Simulation summary

crystal, space group, system, functional, atomic volume [Å^3/atom], expt.
monoclinic N₆S₅ (pentasulfur hexanitride), "C2/c, No. 15", -, r2SCAN+rVV10, 15.4, -
tetragonal Mn₃FeCo₄, "P4/mmm, No. 123", -, r2SCAN+rVV10, 11.4, -
monoclinic Co₁₂Al₃₆C, "Cm, No. 8", non-spin-polarized, r2SCAN, 13.9, -
Pd32Be, Pm-3m, no spin, r2SCAN, 14.8, -
BaCa2Ti2O7, I4/mmm, -, r2SCAN+rVV10, 12.5, -
BaAg5Al7, Imm2, -, r2SCAN, 18.7, -
cubic YZn₂, "Fd3̄m, No. 227", -, r2SCAN, 18.8, -
sudburyite (palladium antimonide), "P6₃/mmc, No. 194", -, r2SCAN, 20.6, volume = 20.10 Å³/atom (diffraction)
tetragonal Ra₂Ca₂Bi₂S, "I4/mmm, No. 139", -, r2SCAN+rVV10, 37.4, -
tetragonal Ba₂YTi₃O₈, "P4/mmm, No. 123", -, r2SCAN, 12.8, -
Ag16Mg8Ge7O28(CO4), I-4, -, r2SCAN, 13.4, -
orthorhombic Sr₃Ir, "Pnma, No. 62", -, optB86b-vdW, 34.1, -
hexagonal Cs₆CaTe₄, "P6₃mc, No. 186", -, r2SCAN+rVV10, 50.9, -
BiAs, R3m, -, r2SCAN+D4, 28.0, -
Ti8ON3, R-3m, no spin, r2SCAN, 12.4, -
tetragonal Mg₂Rh, "I4/mmm, No. 139", -, r2SCAN, 16.8, -
RbMoO2(AsO4), Fddd, -, HSE06, 16.4, -
orthorhombic La₂Pd₄Al₃, "Cmce, No. 64", -, PBEsol, 18.7, -
Ag2HgSiSe4, I-42m, -, PBEsol, 25.1, -
CsCl-type CsI, Pm-3m, no spin, r2SCAN, 49.0, CsI (Pm-3m): volume = 47.62 Å³/atom (diffraction)
triclinic Ti₇Ta₈RuC₁₆, "P1̄, No. 2", -, r2SCAN, 10.6, -
tetragonal Pd₅AlTe, "P4/mmm, No. 123", -, r2SCAN, 16.7, -
monoclinic Zn₁₆O₁₅Se, "Cm, No. 8", -, r2SCAN, 12.3, -
BaTm2O4, Pnma, -, r2SCAN, 14.9, -
MgCu5, F-43m, -, r2SCAN, 13.0, -
cubic Nb₆InBi, "Pm3̄, No. 200", -, r2SCAN, 19.0, -
monoclinic ordered CuGaTe₁.₅Se₀.₅, "C2, No. 5", -, r2SCAN, 25.9, -
orthorhombic GdBiCr₂O₈, "Imm2, No. 44", -, r2SCAN+U, 13.9, -
orthorhombic ZnGaGeAs₃, "P222₁, No. 17", -, r2SCAN, 22.6, -
monoclinic AgBi₅Nb₄O₁₈, "Cm, No. 8", -, r2SCAN+rVV10, 13.3, -
A15 Mo3Os, Pm-3n, -, PBEsol, 15.1, volume = 15.33 Å³/atom (diffraction)
orthorhombic Y₅In₂O₂, "Imma, No. 74", -, r2SCAN+rVV10, 23.4, -